1. Li$_5$BeInB$_3$ (space group Pmm2): a learned potential, on a structure that the potential relaxed and DFT didn't MLIP-relaxed volume (no DFT relaxation) 13.37 Å^3/atom, MLIP formation energy (MLIP-relaxed structure, no DFT relaxation) -0.019 eV/atom, ML-potential decomposition energy (negative if stable, structure relaxed by the potential and not by DFT) 204 meV/atom
2. ThNF (space group R$\bar{3}$m): r2SCAN+rVV10 magnetization M 0.00 μB/atom
3. Cr$_2$Fe$_3$B$_4$ (space group Immm): r2SCAN meta-GGA E$_{form}$ -0.25 eV/atom
4. NaAsSe2 (space group Cc): r2SCAN+rVV10 density 4.12 g/cm3, energy relative to the most stable decomposition products -34 meV/atom, E$_{coh}$ per atom 3.04 eV/atom
5. YPaOs$_2$Ge$_4$ (space group Immm): r2SCAN meta-GGA atomic volume 18.9 Å^3/atom
6. YCuS2 (space group Pnma): r2SCAN with independent particles and HSE06's gap, at long wavelengths zero-frequency birefringence at the independent-particle level 0.122, independent-particle refractive index in the long-wavelength limit 2.57
7. BiAsSe$_3$ (space group R3m): r2SCAN+rVV10 (remark: without LO-TO splitting) highest optical phonon frequency at Γ 220 cm^-1
8. NaBiTe$_2$ (space group R$\bar{3}$m): HSE06 hybrid DFT magnetization M 0.00 μB/atom
9. CaTl3 (space group Pm-3m): r2SCAN meta-GGA E$_{form}$ -0.29 eV/atom
10. CoTe$_2$ (space group Pnnm): DFT-LDA atomic volume 20.5 Å^3/atom [experiment: volume = 21.60 Å³/atom (diffraction)]
11. Na$_2$La$_2$Sb$_2$O (space group I4/mmm): r2SCAN meta-GGA calculated energy gap 0.00 eV
12. Y$_2$Au$_2$In (space group P4/mbm): r2SCAN meta-GGA density 9.74 g/cm3, energy relative to the most stable decomposition products -9 meV/atom, E$_{coh}$ per atom 4.41 eV/atom, total DOS at the Fermi energy 0.63 per eV per atom
13. LaPd3Al2 (space group P6/mmm): r2SCAN meta-GGA E$_{form}$ -0.90 eV/atom
14. ordered Rb$_2$Ba$_{0.5}$Sr$_{0.5}$Ag (space group P3m1): r2SCAN meta-GGA calculated energy gap 0.00 eV
15. Bi2Br3Cl3 (space group P-31m): r2SCAN+rVV10 atomic volume 33.1 Å^3/atom
16. RbWCl6 (space group R-3): r2SCAN+rVV10 density 3.81 g/cm3, energy relative to the most stable decomposition products 9 meV/atom, E$_{coh}$ per atom 3.60 eV/atom
17. Li$_2$CuTaO$_4$ (space group C2/c): HSE06 hybrid DFT calculated lowest direct bandgap 3.72 eV
18. Rb3Co2H9 (space group R3m): r2SCAN meta-GGA E$_{form}$ -0.22 eV/atom
19. ThNi$_2$Si$_2$ (space group I4/mmm): r2SCAN meta-GGA atomic volume 15.7 Å^3/atom [experiment: volume = 15.87 Å³/atom (diffraction)]
20. Ca$_2$PtAuAs$_2$ (space group P$\bar{6}$m2): r2SCAN+rVV10, from the Fermi surface mean intraband plasma frequency 4.02 eV
21. CaPtSi (space group I41md): phonons alone in PBEsol, at 300 K electron MFP at 300 K 5.5 nm
22. NbPtP (space group P-6m2): DFT (PBE) density 11.05 g/cm3, energy relative to the most stable decomposition products 286 meV/atom, E$_{coh}$ per atom 5.90 eV/atom, total DOS at the Fermi energy 0.25 per eV per atom
23. lithium niobate-type MgTiO$_3$: r2SCAN meta-GGA maximum electromechanical coupling coefficient k_t² 14.6 %, d$_{33}$,max 18.7 pC/N, maximum longitudinal piezoelectric stress coefficient 2.87 C m⁻², maximum e$_{31}$,f 2.28 C m⁻², highest longitudinal piezoelectric g constant 73.4 mV m/N, largest ratio of the squared effective piezoelectric coefficient e$_{31}$,f to the absolute permittivity 22.0 GPa
24. SnS2 (space group I41/amd): r2SCAN+rVV10 density 4.11 g/cm3, E$_{coh}$ per atom 3.51 eV/atom [experiment: SnS2 (P-3m1): cohesive energy = 3.49 eV per atom (heats of formation); SnS2 (α): density = 4.5 g/cm³]
25. Ba$_2$MoO$_5$ (space group P4mm): optB86b-vdW atomic volume 17.4 Å^3/atom
26. LiCu$_3$HfTe$_4$ (space group P$\bar{4}$3m): HSE06 hybrid DFT calculated lowest direct bandgap 2.62 eV
27. Ba$_4$Bi$_3$ (space group I$\bar{4}$3d): PBEsol, quasi-harmonic to first order orientationally averaged linear TEC α at T = 300 K (GGA-PBEsol) 18.3 ×10⁻⁶ K⁻¹, average Grüneisen parameter at 300 K (PBEsol) 1.47, (∂P/∂T)_V at 300 K from PBEsol 1.49 MPa/K
28. Pd$_2$AsTe$_3$Se$_3$ (space group R3), wavelength: 633, thickness: 10: r2SCAN meta-GGA smallest principal plasma frequency ħω_p 4.61 eV, second-largest principal plasma energy ħω_p as a fraction of the largest 1, R at 633 nm 79 %, −ε′/ε″ (633 nm) 1.04, lightness L* 91, red–green coordinate a* -2
29. LiGeCl$_3$ (space group R$\bar{3}$), gap: HSE06, wavelength: 589, thickness: 500: r2SCAN with independent particles and HSE06's gap, where absorption reaches 1 per μm (remark: by direct transitions alone, 0.31 eV above the indirect gap) photon energy at α = 1 × 10⁴ cm⁻¹ 4.98 eV
30. PNS$_2$ (space group C2): r2SCAN+rVV10 atomic volume 18.9 Å^3/atom
31. NaLiS (space group P4/nmm), temperature: 300, bands: hse06, carriers: holes, doping: 19: r2SCAN's bands fitted to HSE06's (with spin-orbit coupling) HSE06+SOC band gap of the bands used 4.17 eV
32. Mg(HCO$_2$)$_2$ (space group P2$_1$/c): r2SCAN, of the electrons alone, at long wavelengths refractive index n 1.540, birefringence Δn 0.150